SnGe7 (Pmm2, No. 25) by PBE → lattice parameter a 4.147 Å, cell length b 13.64 Å, c lattice constant 7.184 Å, calculated density 5.126 g/cc, ⟨dNN⟩ 2.518 Å
Na5H7Se4O18 (P-1, No. 2), +2.4% isotropic strain within the (010) plane by r2SCAN → lattice parameter a 6.066 Å, cell length b 7.152 Å, c lattice constant 10.07 Å, calculated density 2.950 g/cc, ⟨dNN⟩ 1.507 Å, shortest Na–neighbor distance in the first coordination shell 2.272 Å [lab value: Na5H7Se4O18 (P-1): a = 5.954 Å (diffraction, on the paper's own axes)]
W3MoTe8 (Pm, No. 6), +1.5% [001] uniaxial strain by PBE+D3(BJ) → lattice parameter a 6.268 Å, cell length b 3.479 Å, c lattice constant 13.67 Å, calculated density 9.296 g/cc, ⟨dNN⟩ 2.744 Å, shortest Te–neighbor distance in the first coordination shell 2.710 Å
MoCoB (Pnma), -0.5% biaxial strain in the (010) plane by PBE → lattice parameter a 5.711 Å, cell length b 3.255 Å, c lattice constant 6.574 Å, calculated density 9.008 g/cc, ⟨dNN⟩ 2.180 Å, shortest B–neighbor distance in the first coordination shell 2.079 Å [lab value: MoCoB (Pnma): a = 5.741, b = 3.232, c = 6.634 Å (diffraction, on the paper's own axes)]
Hf2ZrS5Te (P3m1), +2.4% biaxial strain in the (0001) plane by PBE+D3(BJ) → lattice parameter a 3.727 Å, c lattice constant 17.55 Å, calculated density 5.790 g/cc, ⟨dNN⟩ 2.595 Å, shortest S–neighbor distance in the first coordination shell 2.521 Å, distance from S to its farthest first-shell neighbor 2.584 Å
WMoO6 (P4/n) by PBE → lattice parameter a 5.280 Å, c lattice constant 8.155 Å, calculated density 5.490 g/cc, ⟨dNN⟩ 1.821 Å, shortest W–neighbor distance in the first coordination shell 1.749 Å, distance from W to its farthest first-shell neighbor 1.915 Å
TaNbSiGe (Pmm2, No. 25), under 6 GPa pressure by PBEsol → lattice parameter a 3.169 Å, cell length b 8.075 Å, c lattice constant 4.876 Å, calculated density 9.969 g/cc, ⟨dNN⟩ 2.641 Å, shortest Si–neighbor distance in the first coordination shell 2.623 Å
V2TaNbO8 (C2/m, No. 12), -1.5% isotropic strain within the (100) plane by LDA → lattice parameter a 9.466 Å, cell length b 5.788 Å, c lattice constant 4.573 Å, calculated density 6.678 g/cc, ⟨dNN⟩ 1.946 Å, shortest O–neighbor distance in the first coordination shell 1.935 Å